Simulation summary

GFN1-xTB (tight binding) gives TaSi₅C₆ [P3m1] (-2.4% biaxial strain in the (11-20) plane) a V/N of 11.3 Å³/atom.
SevenNet-l3i5 (machine-learned potential) gives ordered WGe₀.₅Si₀.₅O₄ [Imm2] a V/N of 10.7 Å³/atom.
PET-OMAD-S (machine-learned potential) predicts that ZrWO₅ (zirconium tungsten oxide) [Amm2] has a V/N of 14.2 Å³/atom.
DFT-PBEsol predicts that RuSr₂O₂S₂ [Imm2] (-1% biaxial strain in the (001) plane) has a V/N of 17.5 Å³/atom.
DFT-PBE predicts that α-berlinite (AlPO₄) has a V/N of 13.8 Å³/atom. In experiments on AlPO4 (P3121), the volume is 12.86 Å³/atom (diffraction).
rev-vdW-DF2 gives SnGe [P63mc] a V/N of 30.2 Å³/atom.
PBE+D3(BJ) gives intermetallic PdPbBi [I4mm] (+1.5% biaxial strain in the (001) plane) a V/N of 24.4 Å³/atom.
DFT (LDA) gives intermetallic Ti₂NbCu₃ [P3m1] a V/N of 13.7 Å³/atom.
MACE-MPA-0 (machine-learned potential) predicts that half-Heusler LuNiSb [F-43m] has a V/N of 20.4 Å³/atom. When it is measured, the volume is 20.04 Å³/atom (diffraction).
DFT (LDA) gives BaTiO₃ (barium titanium oxide) [Amm2] a V/N of 12.4 Å³/atom. Measurements on it find a volume of 12.85 Å³/atom (diffraction).
Stillinger-Weber (force field) gives Cd₃SeTe₂ [P6₃mc] a V/N of 31.8 Å³/atom.
PET-OMAD-S (machine-learned potential) predicts that SnBi₂Te₄ (tin bismuth telluride) [I4̄m2] has a V/N of 33.9 Å³/atom.
SevenNet-0+D3(BJ) (machine-learned potential) gives ordered Cd₀.₂₅Mg₀.₅Zn₀.₂₅S₀.₇₅Se₀.₂₅ [Cm] (+2.4% biaxial strain in the (001) plane) a V/N of 23.4 Å³/atom.
LAK gives rock-salt NbC a V/N of 11.5 Å³/atom. When it is measured, the volume is 11.16 Å³/atom (diffraction).
DFT-r2SCAN gives BaAl4 [I4/mmm] a V/N of 23.6 Å³/atom.
DFT-PBE gives RbAsF₆ [R3̄] a V/N of 16.9 Å³/atom.